{"formula": "half-Heusler LiCdP", "sg": "F-43m", "xc": "HSE06", "remark": "without LO-TO splitting", "ω_max(Γ) [cm⁻¹]": 288}
{"formula": "Nd2MgPtO6", "sg": "P21/c", "xc": "r²SCAN", "α_V/3 at 300 K (r2SCAN, full QHA) [10⁻⁶/K]": 7.3, "degree of cancellation of the positive thermal expansivity contribution by negative-γ phonon modes at T = 300 K (r2SCAN meta-GGA) [%]": 0.0}
{"formula": "tetragonal BeTeCl2", "sg": "I-4m2", "xc": "r2SCAN+rVV10", "minimum principal-axis plasma energy ħω_p,min [eV]": 0.00, "solar absorptance α_s (flat surface) [%]": 27, "LSPR quality factor −ε′/ε″ (λ = 1550 nm)": 3.42, "reflectivity at 1550 nm [%]": 79, "difference in %R between polarizations (λ = 1550 nm) [points]": 51}
{"formula": "Li3Ag2H2", "sg": "R-3m", "xc": "vdW-DF3-opt2", "D_calc [g/cm3]": 4.87, "signed distance to the hull of all other phases (positive above) [meV per atom]": 40, "N(E_F) [per eV per atom]": 0.14}
{"formula": "NaPd3", "sg": "R-3m", "xc": "r²SCAN", "D_calc [g/cm3]": 8.06, "signed distance to the hull of all other phases (positive above) [meV per atom]": 61, "atomization energy per atom [eV per atom]": 3.41, "N(E_F) [per eV per atom]": 0.67}
{"formula": "Mg2PtCd", "sg": "Fm-3m", "case": "wavelength: 633, thickness: 10", "xc": "PBEsol", "color coordinate b*": 5, "chroma C*": 6, "solar absorptance α_s (flat surface) [%]": 23, "visible light transmittance of a film 10 nm thick [%]": 24, "width of the hyperbolic energy window [eV]": 0.00, "difference in %R between polarizations (λ = 633 nm) [points]": 0}
{"formula": "tetragonal NaW2O6", "sg": "I4/mmm", "xc": "PBEsol", "D_calc [g/cm3]": 7.20, "N(E_F) [per eV per atom]": 0.15}
{"formula": "rhombohedral KTa(BO3)2", "sg": "R-3", "xc": "r2SCAN+rVV10", "D_calc [g/cm3]": 4.59, "signed distance to the hull of all other phases (positive above) [meV per atom]": 24, "atomization energy per atom [eV per atom]": 6.70}
{"formula": "hexagonal NaI", "sg": "P6_3/mmc", "xc": "r2SCAN+rVV10", "heat of formation [eV per atom]": -1.47, "measured": "NaI (Fm-3m): formation enthalpy -288 kJ/mol (298 K)"}
{"formula": "rhombohedral Li7BiO6", "sg": "R3", "xc": "r²SCAN", "volume per atom [Å³/atom]": 9.8}
{"formula": "rhombohedral YTh2S", "sg": "R3m", "xc": "PBEsol, Reuss's bound at 300 K", "Reuss-averaged bulk modulus at 300 K (PBEsol) [GPa]": 59}
{"formula": "orthorhombic ZnB2O4", "sg": "Ibam", "xc": "r2SCAN+rVV10", "magnetic moment per atom [μB per atom]": 0.00}
{"formula": "Sc2MoO6", "sg": "P312", "xc": "r2SCAN+rVV10 with independent particles and HSE06's gap", "ε_∞ (IPA)": 5.50, "Abbe coefficient": 13.8, "variation of the optical absorption onset with polarisation [eV]": 0.13, "maximum theoretical power conversion efficiency (PCE) of a solar absorber layer 500 nm thick [%]": 1.2, "α at λ = 589 nm [per μm]": 0.00}
{"formula": "monoclinic InGa2S3", "sg": "Cm", "xc": "the Wannier-Mott model (on r2SCAN's masses and permittivity)", "Wannier-Mott exciton radius [angstrom]": 13.0, "excitonic binding energy E_B from the Mott–Wannier model [eV]": 0.111}
{"formula": "trigonal GdGeSbO6", "sg": "P312", "xc": "r²SCAN", "remark": "the magnetic order is undecided", "magnetic moment per atom [μB per atom]": 0.78}
{"formula": "Zr6FeSb2", "sg": "P-62m", "xc": "r²SCAN", "largest atom-resolved magnetic moment [Bohr magnetons]": 2.03, "volume magnetization μ_0M [T]": 0.00, "magnitude of the spin polarisation P at the Fermi energy [%]": 0.0, "E(lowest non-FM order) − E(FM) [meV per magnetic atom]": -5}
{"formula": "ZnCoRhO4", "sg": "Imma", "case": "temperature: 300", "xc": "Boltzmann equation in PET-MAD, on a structure that the potential relaxed and DFT didn't", "direction-averaged lattice thermal conductivity at 300 K from the phonon BTE with a machine-learning interatomic potential [W/m-K]": 43.54, "largest principal value of the lattice thermal conductivity tensor at 300 K (machine learning interatomic potential, phonon BTE) [W/m-K]": 45.46, "min. principal κ_L (300 K, BTE, MLIP) [W/m-K]": 41.66, "ratio of maximum to minimum directional lattice thermal conductivity at 300 K from the Boltzmann transport equation with a machine learning interatomic potential": 1.09, "average isotopically pure lattice thermal conductivity at 300 K (BTE, machine-learning potential) [W/m-K]": 44.88, "average phonon linewidth as a percentage of frequency at 300 K from a BTE calculation with a machine learning potential (MLP) [%]": 0.4}
{"formula": "Zr2Cd", "sg": "I4/mmm", "xc": "PBEsol", "bulk resistivity at room temperature [μΩ cm]": 28.3}
{"formula": "Mg2P2Se6", "sg": "R-3", "xc": "r2SCAN+rVV10", "volume per atom [Å³/atom]": 23.9, "measured": "volume 23.91 Å³/atom (diffraction)"}
{"formula": "monoclinic NaSnBr3", "sg": "Cm", "xc": "r2SCAN+rVV10", "D_calc [g/cm3]": 3.91, "signed distance to the hull of all other phases (positive above) [meV per atom]": 40, "atomization energy per atom [eV per atom]": 2.99}
{"formula": "LiPd5Se", "sg": "P4/mmm", "xc": "r²SCAN", "phonon-limited resistivity at 300 K along the most conductive direction (r2SCAN) [μΩ cm]": 12.45, "r2SCAN electrical resistivity anisotropy ratio (max/min)": 1.44, "electron-phonon resistivity at 77 K in the Ziman approximation [μΩ cm]": 2.85, "temperature coefficient of the phonon-limited resistivity at 300 K in r2SCAN [% per K]": 0.353, "electron transport lifetime τ_tr at 300 K (Drude model, r2SCAN) [fs]": 15.3, "plasma energy ħω_p (r2SCAN) [eV]": 4.52}
{"formula": "orthorhombic RaPdPtO4", "sg": "Pnma", "case": "temperature: 300", "xc": "Boltzmann equation in r2SCAN", "average lattice thermal conductivity at 300 K from the Boltzmann transport equation with r2SCAN [W/m-K]": 9.03, "smallest principal value of the lattice thermal conductivity tensor at 300 K calculated with the r²SCAN functional [W/m-K]": 3.29, "ratio of the largest to the smallest principal lattice thermal conductivity at 300 K calculated with r2SCAN": 5.2, "mean relative phonon linewidth at 300 K (r2SCAN) [%]": 0.8, "fractional contribution of intermode tunnelling to κ_ph at T = 300 K from the phonon Boltzmann equation in r2SCAN [%]": 3}
{"formula": "orthorhombic NaAsS2", "sg": "Fdd2", "xc": "PBEsol", "heat of formation [eV per atom]": -0.59}
{"formula": "triclinic Na2Sm3O(BO3)3", "sg": "P1", "xc": "r²SCAN", "D_calc [g/cm3]": 4.90}
{"formula": "tetragonal YIrP", "sg": "I4_1md", "xc": "PBEsol", "ω_log [meV]": 10.7, "defect-free London length λ_L [nm]": 71, "coherence length ξ of the defect-free superconductor [nm]": 70, "superconducting gap variation over the Fermi surface [%]": 65, "λ⟨ω²⟩ [meV²]": 229}
{"formula": "tetragonal Y4S5", "sg": "I4/m", "xc": "r²SCAN", "magnetic moment per atom [μB per atom]": 0.00}
{"formula": "hexagonal NaSr3N", "sg": "P6_3/mmc", "xc": "r²SCAN", "ρ(300 K) for 8 nm × 8 nm wire from r2SCAN [μΩ cm]": 38.1}
{"formula": "ScMo2B6", "sg": "R-3m", "xc": "r2SCAN with the coupling to phonons", "electronic specific heat coefficient γ calculated with r2SCAN [mJ/(mol K²)]": 11.58}
{"formula": "Be(OH)2", "sg": "P212121", "case": "gap: G0W0, wavelength: 157, thickness: 500", "xc": "r2SCAN+rVV10", "calculated Kane energy at the minimum direct band gap [eV]": 0.00}
{"formula": "SrPd2Ag3", "sg": "Imm2", "xc": "r²SCAN", "D_calc [g/cm3]": 8.81, "signed distance to the hull of all other phases (positive above) [meV per atom]": 42, "N(E_F) [per eV per atom]": 0.24}
{"formula": "rhombohedral GeSbTe3", "sg": "R-3", "xc": "HSE06", "calculated band gap E_g [eV]": 0.58}
{"formula": "monoclinic AgZnInSe3", "sg": "Cm", "xc": "HSE06", "calculated smallest direct gap [eV]": 0.95}